Computed values

compound; space group; system; functional; average volume per atom [A^3/atom]; experiment
MgZn3Te4; P-4m2; -; r²SCAN; 29.8; -
La3V2N6; I4/mmm; -; r²SCAN; 13.8; volume 14.01 Å³/atom (diffraction)
C12H12N2S2; P-1; at 3 GPa; rVV10; 8.8; -
YTa₃O₉; Pnma; -; GGA-PBEsol; 11.5; -
TlPtBiO₆; P312; -0.8% biaxial strain in the (10-10) plane; r²SCAN; 13.1; -
B7N2P3As2; R3m; -; r²SCAN; 10.7; -
Ga₂Al₄AsSb₅; P3m1; -; GAM; 29.9; -
Nb₃Mo₂WC₂N₄; Cm; -; HSE12s; 10.3; -
Hg₂Mg₂SSe₃; P3m1; -; r²SCAN; 27.0; -
SrTa4O11; P6322; at 12 GPa; PET-OMat-S (machine-learned potential); 12.6; SrTa4O11 (P6322) at ambient pressure: volume 13.05 Å³/atom (295 K, diffraction)
Pb₅SnS₅Se; Pm; -; GGA-PBEsol; 25.7; -
HgBe₃S₃Te; P3m1; -; GGA-PBEsol; 18.7; -
CdSnAsP; C2; -; PET-OMat-S (machine-learned potential); 27.8; -
LaGaB₂O₆; R3̄; -; GGA-PBEsol; 10.9; -
TaMo₃Se₆Te₂; P3m1; -; r2SCAN+D3(BJ); 22.0; -
HfIrAu; Cmcm; -; r²SCAN; 17.7; -